Formula  Symmetry  System  Theory  Remark  Result  experiment
monoclinic Li2Mn2CoO8  C2/m  +1% biaxial strain in the (001) plane  MACE-MPA-0 (machine-learned potential)  -  E_strain 1.490 meV per atom; average in-plane stress (tensile positive) 2.263 GPa  -
rhombohedral Ge2SSe  R-3m  -  LDA  -  Voigt–Reuss–Hill shear modulus 54.34 GPa; Young's modulus (Voigt–Reuss–Hill average) 130.4 GPa; elastic constant C11 140.8 GPa; elastic constant C12 29.19 GPa; elastic constant C13 47.87 GPa; elastic constant C33 120.3 GPa  -
orthorhombic SnHfO4  Cmmm  -  WC  -  calculated band gap Eg 1.91 eV  -
TaAl  C2/m  -  PBEsol  -  mean distance d_avg of the 12 nearest atoms from the Ta site 2.868 Å  -
tetragonal Na3AuBr4  I4/mmm  -  PBE+D3  -  effective mass of electrons 0.39 m0  -
cubic MgPbAl4O8  F-43m  on the lattice of MgCdAl4O8  PBEsol  doubtful  reciprocal of the direction-averaged inverse hole effective mass 1.827 m0  -
rhombohedral BaTiO3  -  +3% biaxial strain in the (0001) plane  GW (G0W0 from LDA)  -  calculated smallest direct gap 5.051 eV  unstrained BaTiO3 (tetragonal, P4mm): smallest direct gap = 3.13 eV (single crystal, 298 K, from k^2 extrapolation, optical absorption edge)
ZnPbBi2  P4/mmm  -  LAK  doubtful: it includes the strain energy of another functional's geometry  ΔEf 0.35 eV/atom  -
monoclinic GeSi2N4  Pm  -2.4% biaxial strain in the (100) plane  r2SCAN  -  calculated band gap Eg 4.14 eV  -
tetragonal Ag6InSn  P4/mmm  -  PET-OMat-S (machine-learned potential)  -  bulk modulus K 75 GPa  -
rhombohedral Bi5Sb3  R3m  +1.6% uniaxial strain along [11-20]  PW91  -  cell volume per atom 35.4 Å3/atom  -
orthorhombic TiSi2O6  C222  +2% uniaxial strain along [100]  PBEsol  -  cell volume per atom 15.8 Å3/atom  -
orthorhombic AlBP2  Pmm2  -  rev-vdW-DF2  -  reciprocal of the direction-averaged inverse hole effective mass 0.515 m0  -
Pb2ZrTiO6  Pmm2  +1.5% biaxial strain in the (010) plane  PBEsol  -  longest Pb–neighbour distance in the first coordination sphere 2.914 Å; strain along the (010) plane normal -1.020 %  -
rhombohedral Sr2CuO2Br  R-3m  -  PBEsol  -  a-axis length 4.015 Å; lattice constant c 28.15 Å; mass density 4.445 g cm⁻³; average nearest-neighbor distance 2.239 Å  a = 4.024, c = 28.511 Å (diffraction)
KTe  P-62m  -  optB88-vdW  doubtful: the gap is so narrow that the bands may be crossed or inverted  calculated band gap Eg 0.08 eV  -